{"compound": "delta′-strontium metasilicate", "method": "r2SCAN meta-GGA", "atomic volume [Å³ per atom]": 13.7, "measured": "SrSiO3 (C2/c): volume = 14.87 Å³/atom (293 K, diffraction)"}
{"compound": "Ba3MoN4", "space_group": "Pbca", "method": "B3LYP", "atomic volume [Å³ per atom]": 22.6}
{"compound": "TiMo3Mn2B4", "space_group": "Amm2", "method": "r2SCAN meta-GGA", "atomic volume [Å³ per atom]": 10.7}
{"compound": "Ga2GeSe", "space_group": "I-42d", "method": "r²SCAN+rVV10", "atomic volume [Å³ per atom]": 23.4}
{"compound": "CuNb2S4", "space_group": "P3m1", "method": "r²SCAN+rVV10", "atomic volume [Å³ per atom]": 17.8}
{"compound": "Ti6IrGa", "space_group": "Pm-3", "method": "r2SCAN meta-GGA", "atomic volume [Å³ per atom]": 16.0}
{"compound": "antipovite (Cu5O2(PO4)2)", "method": "r²SCAN+U+rVV10", "atomic volume [Å³ per atom]": 10.8, "measured": "volume = 11.35 Å³/atom (diffraction)"}
{"compound": "Ca5Ga2N4", "space_group": "Cmce", "method": "r2SCAN meta-GGA", "atomic volume [Å³ per atom]": 17.4}
{"compound": "S (sulfur)", "space_group": "R-3", "method": "r²SCAN+rVV10", "atomic volume [Å³ per atom]": 23.1, "measured": "volume = 24.10 Å³/atom (diffraction)"}
{"compound": "Zn2ZrO4", "space_group": "P4_322", "method": "r2SCAN meta-GGA", "atomic volume [Å³ per atom]": 11.8}
{"compound": "Na6OTe2", "space_group": "P-3m1", "method": "r²SCAN+rVV10", "atomic volume [Å³ per atom]": 22.8}
{"compound": "Cu3Au-type TiPt3", "method": "r2SCAN meta-GGA", "atomic volume [Å³ per atom]": 15.2, "measured": "volume = 14.80 Å³/atom (diffraction)"}